W3Pd2 (space group I4/mmm) by HSE (remark: doubtful: it includes the strain energy of another functional's geometry) => formation energy from the elements 0.15 eV atom⁻¹
Ga2TeSe4 (space group C2/m) by DD-RSH-CAM => calculated Eg (direct) 2.169 eV
C12H4F4Cl2O2 (space group P-1) by rVV10 => formation energy from the elements -0.48 eV atom⁻¹
Hf2Zr2CrN5 (space group Immm), opposite spins on successive (110) layers by HSE => net spin moment 0.00 μ_B/atom
MnWB (space group P4/mbm) by GGA-PBEsol (remark: doubtful) => net spin moment 0.29 μ_B/atom
UNI (space group P4/nmm) by MS-B86bl (remark: doubtful: it includes the strain energy of another functional's geometry) => formation energy from the elements -1.09 eV atom⁻¹
Hf2S3 (space group C2/m) by HSE => atomic volume 19.7 Å³/atom
SnHfS2Se2, nanosheet by GGA-PBEsol => lowest zone-center optical phonon frequency (negative if imaginary) 32.08 cm⁻¹
CoNi3Cu4 (space group Cmm2) by r²SCAN => atomic volume 11.0 Å³/atom
VCr7 (space group I4/mmm) by r²SCAN => unit-cell edge length a 4.021 Å, c 11.40 Å, calculated density 7.476 g cm⁻³, mean NN distance 2.458 Å, minimum distance from V to its nearest neighbors 2.473 Å, largest V–ligand distance in the first coordination shell 2.473 Å
Rh4AuMg3 (space group I4/mmm) by LDA => calculated energy band gap 0.00 eV
WMoS4 (space group Cmm2) by PBEsol+DMFT => largest persistent d-electron local moment in the paramagnet 0.073 Bohr magnetons, instantaneous d-shell moment (maximum over sites) 1.720 Bohr magnetons
SnGeSi3 (space group Imm2) by r²SCAN => formation energy from the elements 0.10 eV atom⁻¹
B20 RhSn, under 4.5 GPa by GGA-PBEsol => atomic volume 16.5 Å³/atom [lab value: RhSn (P213) at ambient pressure: volume 16.90 Å³/atom (diffraction)]
Li2BaAsP (space group I4mm) by r²SCAN => atomic volume 21.0 Å³/atom
cinnabar (mercury sulfide) (space group P3221), under 1.5 GPa by HSE06+D3 => unit-cell edge length a 4.144 Å, c 9.448 Å, calculated density 8.248 g cm⁻³, mean NN distance 2.380 Å, minimum distance from S to its nearest neighbors 2.380 Å, largest S–ligand distance in the first coordination shell 2.380 Å [lab value: HgS (cinnabar, P3121) at ambient pressure: a = 4.149, c = 9.495 Å (298 K, X-ray diffraction); HgS (α (cinnabar), P3121) at ambient pressure: density 8.187 g/cm³]